Calculated properties

CaSeO3 (P21/c, no. 14) (biaxially strained by -1.5% in the (010) plane) was studied in DFT (PBEsol), where its direction-averaged hole mass mh (harmonic mean) equals 3.472 m_e, its elastic strain energy equals 2.914 meV atom⁻¹ and its direction-averaged in-plane stress σip (positive for tension) equals -1.976 GPa. InSc3Li4Te8 (C2/m, no. 12) was studied in hybrid DFT (HSE06), where its a-axis lattice constant equals 13.65 Å, its lattice constant b equals 8.374 Å, its unit-cell parameter c equals 9.902 Å, its D_calc equals 5.226 g cm⁻³, its average nearest-neighbour interatomic distance equals 2.910 Å and its conventional unit-cell parameter β equals 133.2 degrees. Within DFT (r2SCAN), Bi2Sc2Rb2Te (I4/mmm, no. 139) (lattice parameters set to Rb2Sc2Bi2Se values) is found to have an average nearest-neighbour interatomic distance of 3.018 Å and a mean distance between the tellurium site and the 4 closest atoms of 2.561 Å. YSO (C2/m, no. 12) (Cm configuration, 54% heteroatomic pairs) was studied in hybrid DFT (HSE06), where its calculated band gap equals 3.62 eV. Bi2Ba2O7 (C2/m, no. 12) (biaxially strained by -1.2% in the (010) plane) was studied in PET-MAD-S 1.6 (machine-learned potential), where its atomic volume equals 21.5 Å3/atom. Within PBEsol+DMFT, CsMnCl3 (Pm-3m) is found to have a largest long-lived d-shell local moment in the paramagnetic state of 4.870 μ_B and a largest unscreened (instantaneous) d-shell local moment of 4.883 μ_B. Nb5Ba2O9 (P4/mmm, no. 123) (+3% biaxial strain in (001), no Poisson relaxation) was studied in DFT (r2SCAN), where its average nearest-neighbour interatomic distance equals 2.194 Å, its min. Ba–1NN distance equals 2.901 Å and its longest Ba–X distance (X = first-shell neighbor) equals 3.046 Å. Within DFT (PBEsol), ScGaN2 (P-3m1) is found to have a direction-averaged hole mass mh (harmonic mean) of 0.545 m_e and a median energy of optical transitions of 5.081 eV. SnPtTe4 (Imma) was studied in PET-OMat-S (machine-learned potential), where its ΔHf equals -0.27 eV/atom. Ag2Se (Pn-3m, no. 224) was studied in LDA+SOC, where its direction-averaged hole mass mh (harmonic mean) equals 0.737 m_e. In the lab, Ag2Se (P212121) shows a hole mass of 0.54 m_e. Within PET-OMat-S (machine-learned potential), VHfO4 (C2/m, no. 12) (biaxially strained by +2.4% in the (001) plane) is found to have an elastic strain energy of 13.07 meV atom⁻¹ and a direction-averaged in-plane stress σip (positive for tension) of 6.203 GPa. In3AlN2P2 (Pmm2) was studied in DFT (PBEsol), where its ΔHf equals -0.14 eV/atom. Pd2Zn3 (P-3m1) was studied in DFT (r2SCAN), where its density of states within about 0.2 eV of the Fermi energy equals 0.352 states/eV per atom. Pd2Mg2TeSeO12 (C2, no. 5) was studied in DFT (r2SCAN), where its ΔHf equals -1.23 eV/atom. Within r²SCAN+SOC, AuRhTa12Sb2 (Pmm2, no. 25) (biaxially strained by +1.6% in the (001) plane) is found to have an atomic volume of 18.2 Å3/atom. Within DFT (r2SCAN), In2Ir3Sr (P6/mmm, no. 191) is found to have an atomic volume of 20.3 Å3/atom. Within DFT (PBEsol), Fe2Se3 (R-3, no. 148) (magnetic moments reversed on every other (10-10) plane) is found to have a net magnetization of 0.00 μB/atom. Within DFT (r2SCAN), HgPbCs2Cl6 (P4/mmm, no. 123) (P4/mmm configuration, 67% heteroatomic pairs) is found to have an atomic volume of 33.2 Å3/atom. P (Pa-3, no. 205) (pressure: 1.5 GPa) was studied in MS1 (remark: doubtful), where its density of states within about 0.4 eV of the Fermi energy equals 0.326 states/eV per atom. CuV2O6 (P-1) (-2% uniaxial strain along [001]) was studied in DFT (PBEsol), where its direction-averaged hole mass mh (harmonic mean) equals 3.957 m_e, its maximum local spin moment equals 0.559 μ_B, its elastic strain energy equals 0.885 meV atom⁻¹ and its uniaxial normal stress (compression negative) equals -1.113 GPa. In experiments on CuV2O6 (P-1), the ordered moment is 0.72 μB (for Cu, assuming one of two possible magnetic structures, extrapolated to 0 K, by neutron diffraction, on a powder). Bi3Se3O (P63/m, no. 176) was studied in DFT (PBEsol), where its ΔHf equals -0.51 eV/atom. Within OFR2, Ge9Sn (I-4, no. 82) is found to have an atomic volume of 23.5 Å3/atom. GeF4 (I-43m) was studied in rev-vdW-DF2, where its calculated minimum direct band gap equals 5.527 eV. Al3InAs4 (Fmm2, no. 42) was studied in DFT (PBEsol), where its configurational energy (Pmm2 ordering taken as zero) equals -3.613 meV atom⁻¹. Within DFT (r2SCAN), Co3Ni7 (Amm2) is found to have a density of states within about 0.2 eV of the Fermi energy of 0.930 states/eV per atom, an electron spin polarization in an energy window around EF of -69.67 % and a maximum local spin moment of 1.942 μ_B. Si2H6Zn (P21/c, no. 14) was studied in r²SCAN+D3(BJ), where its D_calc equals 1.861 g cm⁻³, its average nearest-neighbour interatomic distance equals 1.589 Å, its a-axis lattice constant equals 4.388 Å, its lattice constant b equals 7.556 Å, its unit-cell parameter c equals 7.793 Å and its conventional unit-cell parameter β equals 118.2 degrees. La2Bi (I4/mmm) was studied in DFT (r2SCAN), where its D_calc equals 7.845 g cm⁻³, its average nearest-neighbour interatomic distance equals 3.372 Å, its a-axis lattice constant equals 4.706 Å, its unit-cell parameter c equals 18.61 Å and its mean distance between the bismuth site and the 9 closest atoms equals 3.446 Å. Within DFT (PBEsol), AuBa2Se2Br (R-3m, no. 166) (remark: without LO-TO splitting) is found to have a highest phonon wavenumber at q = 0 (without LO–TO splitting) of 245 1/cm. Within LDA+SOC, NbNi7 (Fm-3m) is found to have a density of states within about 0.2 eV of the Fermi energy of 1.319 states/eV per atom and a maximum local spin moment of 0.000 μ_B. Within DFT (PBEsol), AuFeTi4 (P4/mmm, no. 123) is found to have an atomic volume of 15.0 Å3/atom. Sn2Ag2SiGeSe8 (C2, no. 5) (biaxially strained by -2% in the (010) plane) was studied in DFT (r2SCAN), where its a-axis lattice constant equals 8.702 Å, its lattice constant b equals 10.84 Å, its unit-cell parameter c equals 8.654 Å, its D_calc equals 4.824 g cm⁻³, its average nearest-neighbour interatomic distance equals 2.426 Å and its min. Ge–1NN distance equals 2.370 Å. Bi2CdMgNaCs (Pmm2, no. 25) was studied in DFT (LDA), where its density of states within about 0.2 eV of the Fermi energy equals 0.050 states/eV per atom.